DFT results

| Compound | Symmetry | System | Theory | Remark | Result | lab value |
|---|---|---|---|---|---|---|
| Cd2PCl | - | (11-20) film, about 9 Å thick (on the ordered crystal's own axes), with As for the outermost P | DFT (PBEsol) | - | electron affinity 4.38 eV | - |
| Hf4Se3S5 | Cm | sheet, 3 layers | PBE+D3(BJ) | doubtful | cleavage energy 0.47 J/m2 | - |
| GeO2 | P43212 | - | DFT (PBEsol) | - | calculated Eg (direct) 3.199 eV | GeO2 (rutile, P42/mnm): band gap = 4.68 eV (10 K, optical absorption) |
| rock-salt HfN | Fm-3m | (001) surface, 13.6 Å film | DFT (PBEsol) | - | density of states within about 0.2 eV of the Fermi energy 0.284 states/eV per atom | - |
| ZrTiN₂ | Pmmn | V_N× defect (next to 2 Ti and 4 Zr), 32-atom simulation cell, with respect to the elemental phases | DFT (PBEsol) | doubtful: it includes the strain energy of another functional's geometry | E_form 3.31 eV | - |
| ScGaGeSiO₇ | P1 | - | optB86b-vdW | doubtful: it includes the strain energy of another functional's geometry | energy of mixing ΔE_mix (reference states: Sc₂GeSiO₇ and Ga₂GeSiO₇, both in space group Cm) 0.717 meV per atom | - |
| SiO₂ | I4/mcm | B_Si defect, 1 out of 8 | PBE+D3(BJ) | - | net spin magnetization integrated over the cell 1 μ_B; maximum spin magnetic moment on a single atom 0.183 μ_B | - |
| Ga₃AsSb₂ | P3m1 | - | revPBE+SOC | doubtful | density of states within about 0.4 eV of the Fermi energy 0.051 states/eV per atom | - |
| Rb₃As₅O₉ | P31m | Si_As defect (site 1 of 2), 1 out of 10 | DFT (r2SCAN) | - | net spin magnetization integrated over the cell 1 μ_B; maximum spin magnetic moment on a single atom 0.086 μ_B | - |
| Ir₄NiPd₃Ge₃Si₅ | Pm | - | DFT (PBEsol) | - | formation energy per atom -0.59 eV atom⁻¹ | - |
| BiSbTe3 | R3m | sheet, 2 layers | HSE06@PBE | doubtful | E_vac − E_VBM 4.91 eV | - |
| Ti₂HfCN₂ | P3m1 | V_C× defect, 24-atom simulation cell, with respect to the elemental phases | PET-OMAD-S (machine-learned potential) | - | E_form 1.54 eV | - |
| AuGa | - | film, in (001) orientation,, around 10 angstroms thick, outermost gallium swapped out for zinc | DFT (PBE) | - | work function Φ 4.27 eV | - |
| rutile VO₂ (100) surface | - | 4.5 Å thick layer | DFT (PBEsol) | - | surface energy per unit area 0.85 J/m2 | - |
| Bi₃SbTe₄Se₂ | - | 2D sheet | DFT (LDA) | - | formation energy per atom -0.15 eV atom⁻¹ | - |
| Zn2STe | R3m | neutral S-on-Te antisite, 28-atom cell | DFT (r2SCAN) | - | calculated largest spacing between adjacent energy levels near the Fermi level 1.005 eV; calculated highest occupied to lowest unoccupied eigenvalue gap 1.005 eV | undoped ZnS0.5Te0.5 (alloy): band gap = 2.36 eV |